Computed values

Sc₂FeTl₄Sn₂ (I4/mmm)
functional: LDA
net magnetic moment: 0.00 μB per atom

Pd₂Ga (C2/m)
functional: PBEsol
elastic Debye temperature: 294.2 K

C₇H₁₂Cl₆N₆O₆ (C2), under 2 GPa
functional: rVV10
volume: 10.8 Å³ per atom
observed: C7H12Cl6N6O6 (C2) at ambient pressure: volume 12.30 Å³/atom (295 K, diffraction)

CdO (Fm-3m), +1% biaxial strain in the (110) plane
functional: r2SCAN-L
density of states within about 0.2 eV of the Fermi level: 0.191 states/eV per atom
mean Fermi velocity: 1.964 10⁵ m/s
energy relative to the unstrained cell: 1.547 meV/atom
mean in-plane stress, positive in tension: 1.983 GPa